Calculated properties

Fe(OH)Cl₂·H₂O (space group #1) / r2SCAN+rVV10 / crystallographic density D_x: 2.68 g/cm^3 / energy above the convex hull of competing phases: 18 meV per atom / crystal binding energy relative to isolated atoms: 3.69 eV/atom
FeZrBr6 (space group C2/c) / r2SCAN+U (remark: the magnetic order is undecided) / magnetic moment per atom: 0.00 μ_B/atom
selenium (space group #164) / PBE / average volume per atom: 26.2 Å^3/atom; vs lab value: Se (P21/c): volume = 28.47 Å³/atom (173 K, diffraction)
BiVO₃ (space group #14) / r2SCAN+U / average volume per atom: 12.0 Å^3/atom
Rb₃Bi₂Cl₉ (space group #150) / HSE06 / theoretical bandgap: 3.95 eV
K₃LuCl₆ (space group #167) / PBE / crystallographic density D_x: 2.55 g/cm^3 / energy above the convex hull of competing phases: 5 meV per atom / crystal binding energy relative to isolated atoms: 3.69 eV/atom
ScTc (space group Pm-3m) / r²SCAN / average volume per atom: 17.1 Å^3/atom
lanthanum diphosphide (space group #62) / r²SCAN / formation energy: -1.15 eV/atom
SrPdAl₂ (space group #63) / r²SCAN / magnetic moment per atom: 0.00 μ_B/atom
Ba2PrBiO6 (space group P21/c) / PBE / crystallographic density D_x: 6.91 g/cm^3 / energy above the convex hull of competing phases: -58 meV per atom
Ag2RaGeS4 (space group I-42m) / PBEsol / average volume per atom: 23.5 Å^3/atom
MgHfF₆ (space group #148) / HSE06 / theoretical bandgap: 9.86 eV
La₃Pt₄Zn₄ (space group #71) / PBE / average volume per atom: 20.8 Å^3/atom
ordered Hg₀.₂₅Cd₀.₇₅Bi (space group #4) / r²SCAN / theoretical bandgap: 0.00 eV
Ba₃PBr₃ (space group #65) / r²SCAN / magnetic moment per atom: 0.00 μ_B/atom
Na₅FeO₃ (space group #8) / r²SCAN / crystallographic density D_x: 2.33 g/cm^3 / energy above the convex hull of competing phases: 114 meV per atom / crystal binding energy relative to isolated atoms: 3.29 eV/atom